Crystal  Symmetry  System  Functional  Remark  Result  experiment
Mn3P4  Immm  -  DFT (r2SCAN)  -  magnetic moment per atom 1.25 μB per atom  -
CsTlRuBr6  F-43m  -  AM05  -  average DOS within approximately ±0.2 eV of the Fermi level 0.684 states/eV per atom; degree of spin polarisation around EF -99.79 %; largest on-site spin moment 1.409 Bohr magnetons  -
Ti₂MoAl  P4/mmm, #123  -  DFT (r2SCAN)  -  lattice parameter a 3.250 Å; lattice constant c 6.085 Å; ρ_calc 5.649 g/cm^3; ⟨dNN⟩ 2.732 Å  -
InGa₃Al₄As₈  C2, #5  -  DFT (PBEsol)  -  enthalpy of formation -0.35 eV/atom  -
calcite-type FeBO₃  R3̄c, #167  +2% uniaxial deformation along [0001], cell otherwise fixed  DFT (r2SCAN)  -  hole conductivity effective mass (directional harmonic mean) 1.040 mₑ; largest on-site spin moment 4.115 Bohr magnetons; energy relative to the unstrained structure 2.351 meV/atom; σ (uniaxial, tension positive) 4.781 GPa  unstrained FeBO3 (R-3c): ordered moment 4.7 μB (for Fe, 77 K)
C₂MgN₂Se₂  P2₁/c, #14  at 1.5 gigapascals  r2SCAN+D3(BJ)  -  volume per atom 17.7 Å3/atom  -
K5AgO2Se  P4/mmm  -  PBEsol+D3  -  calculated lowest direct band-gap energy E_dir 1.633 eV  -
C₆H₁₀F₆N₂Si  P2/c, #13  -  r2SCAN+D3(BJ)  doubtful  hole conductivity effective mass (directional harmonic mean) 5.561 mₑ  -
MoCr₂C  Cmcm, #63  uniaxial strain ε = +0.75% along [100]  DFT (PBEsol)  -  volume per atom 10.3 Å3/atom  -
Mg₃In₂O₆  R3m, #160  -  DFT (PBEsol)  doubtful  hole conductivity effective mass (directional harmonic mean) 2.502 mₑ  -
Pd₄CoNi₄  I4/mmm, #139  -  SevenNet-0 (machine-learned potential)  -  c44 100.9 GPa; ν_VRH 0.357; aggregate compressional wave velocity VP 5.089 km/s; polycrystalline transverse sound velocity 2.399 km/s; Debye temperature (elastic) 342.0 K  -
Pb2Cd2S3Se  Pmm2  -  hybrid DFT (HSE06)  -  calculated bandgap energy 1.73 eV  -
ordered ZnS₀.₂₅Se₀.₇₅  Pc, #7  -  Stillinger-Weber (force field)  -  E − E(Pmn21 ordering) 1.485 meV/atom  -
Y₄FeZn₃  P4/mmm, #123  -  DFT (LDA)  -  average DOS within approximately ±0.2 eV of the Fermi level 1.107 states/eV per atom; degree of spin polarisation around EF -19.70 %; largest on-site spin moment 0.999 Bohr magnetons  -
Eu₂H₃I  P3̄m1, #164  -  DFT (PBEsol)  -  enthalpy of formation -0.99 eV/atom  -
Al₃InP₄S₁₂Se₄  P1, #1  -  SevenNet-0+D3(BJ) (machine-learned potential)  -  lowest zone-center optical phonon frequency (negative if imaginary) 47.32 cm-1  -
ZnSn3O4  I4mm  -  HSE06+D3(BJ)  -  calculated lowest direct band-gap energy E_dir 2.585 eV; hole conductivity effective mass (directional harmonic mean) 0.948 mₑ  -
Ti5Se4  I4/m  -  DFT (PBEsol)  -  average DOS within approximately ±0.2 eV of the Fermi level 0.721 states/eV per atom  -
FeGa₁₂  Im3̄, #204  lattice fixed to that of FeAl₁₂  DFT (r2SCAN)  -  ⟨dNN⟩ 2.661 Å; mean distance between the gallium site and the 11 closest atoms 2.759 Å  -
Y₂SSe₂  R3m, #160  -  vdW-DF2  -  incompressibility 29 GPa  -
HfPtVS₆  P3̄1m, #162  -  HSE06+D3(BJ)  -  magnetic moment per atom 0.11 μB per atom  -
Al5NAs2Sb2  Cm  at 2 GPa  PBEsol+SOC  -  average DOS within approximately ±0.2 eV of the Fermi level 0.087 states/eV per atom  -
Ni₂AsI  R3m, #160  at 1 gigapascals  vdW-DF-cx  -  average DOS within approximately ±0.2 eV of the Fermi level 1.077 states/eV per atom; average vF 2.664 10⁵ m/s  -
Cu₂SiSeS₂  Cc, #9  -  AM05  -  calculated lowest direct band-gap energy E_dir 0.860 eV  -
AgCd₂GaSe₄  Pm, #6  -  LAK  -  volume per atom 28.8 Å3/atom  -
CsRb₃P₂Br₁₀  Pmm2, #25  at 1 gigapascals  hybrid DFT (HSE06)  doubtful  CBM effective mass 0.57 mₑ  -
UIrGe₂  Immm, #71  -  PET-OMat-S (machine-learned potential)  -  enthalpy of formation -0.45 eV/atom  -
GdSc₂ZnN  P4/mmm, #123  -  HISS  without LO-TO splitting  highest Γ-point phonon frequency 452 cm-1  -
Ti2V2C3  R3m  at 3 GPa  optB86b-vdW  -  average DOS within approximately ±0.2 eV of the Fermi level 0.494 states/eV per atom  -
Ruddlesden-Popper Ba₂ZrO₄  -  -  vdW-DF  -  volume per atom 17.8 Å3/atom  volume 17.16 Å³/atom (diffraction)
Zn2Cd2S2SeTe  Amm2  -  DFT (r2SCAN)  -  enthalpy of formation -0.73 eV/atom  -
ZnPbSeTe  P3m1  -  DFT (PBEsol)  -  enthalpy of formation -0.30 eV/atom  -